Simulation summary

Calculations on AlGaAsSb in Pmm2, #25 ((001) in-plane biaxial strain of -1%) with r2SCAN yield a longest Ga bond length in the first coordination shell of 2.611 Å and a lattice strain perpendicular to the (001) planes of 0.885 %.
With HSE06, we obtain for BaTeBr in Immm a volume of 40.0 Å³ per atom.
With sX-LDA, we obtain for 3R-CuScO$_{2}$ (-1.2% [0001] uniaxial strain) a calculated bandgap energy of 4.07 eV. In the lab, unstrained CuScO2 (3-layer polytype, R-3m) shows an optical gap of 3.88 eV (powder, UV-vis absorption spectra).
With PBEsol+DMFT, we obtain for β-V$_{2}$O$_{5}$ in P2$_{1}$/m, #11 a largest paramagnetic-state d-shell local moment at long times of 0.061 Bohr magnetons and a largest instantaneous d-shell magnetic moment of 1.463 Bohr magnetons.
With r2SCAN, we obtain for ordered SrS$_{0.5}$Te$_{0.5}$ in P4/mmm, #123 a lowest ω$_{opt}$(Γ) (< 0 if imaginary) of 54.58 cm^-1.
With HSE06, we obtain for Cu2TiSe3 in C2/m (on the lattice of Cu2HfSe3) a calculated bandgap energy of 1.04 eV.
With WC, we obtain for CuV$_{7}$ in Im-3m, #229 a D(E) averaged from about 0.2 eV below to about 0.2 eV above E$_{F}$ of 1.310 states/eV per atom.
With r2SCAN, we obtain for Ba2MgO2Cl2 in C2/m a density of 4.194 g cm⁻³, a nearest-neighbor distance averaged over all atoms of 2.357 Å, a length of lattice vector a of 12.20 Å, a cell length b of 4.100 Å, a lattice constant c of 7.411 Å and a lattice parameter β (conventional cell) of 120.8 deg.
With r2SCAN+D3(BJ), we obtain for Hf2SnPtSe8 in P2/m (-2.4% uniaxial strain along [100]) a longest Se bond length in the first coordination shell of 2.697 Å and a mean transverse strain ε$_{trans}$ of 0.843 %.
Calculations on AlZn$_{2}$NO$_{2}$ in Cmc2$_{1}$, #36 with PBE0 yield a volume of 11.4 Å³ per atom.
Calculations on CdAs$_{2}$ in Pna2$_{1}$, #33 with PBEsol yield a G$_{H}$ of 21.04 GPa, an E$_{Hill}$ of 55.42 GPa, a Poisson's ratio (Voigt–Reuss–Hill average) of 0.317, an aggregate compressional wave velocity V$_{P}$ of 3.823 km s⁻¹ and a speed of sound (shear waves, polycrystal) of 1.979 km s⁻¹.
Calculations on Cu$_{2}$BaO$_{2}$ in I4$_{1}$/amd, #141 (shear strain of +1.5% between the [100] and [001] directions) with HSE06 (remark: without LO-TO splitting) yield a maximum zone-center phonon frequency (no LO-TO splitting) of 608 cm^-1.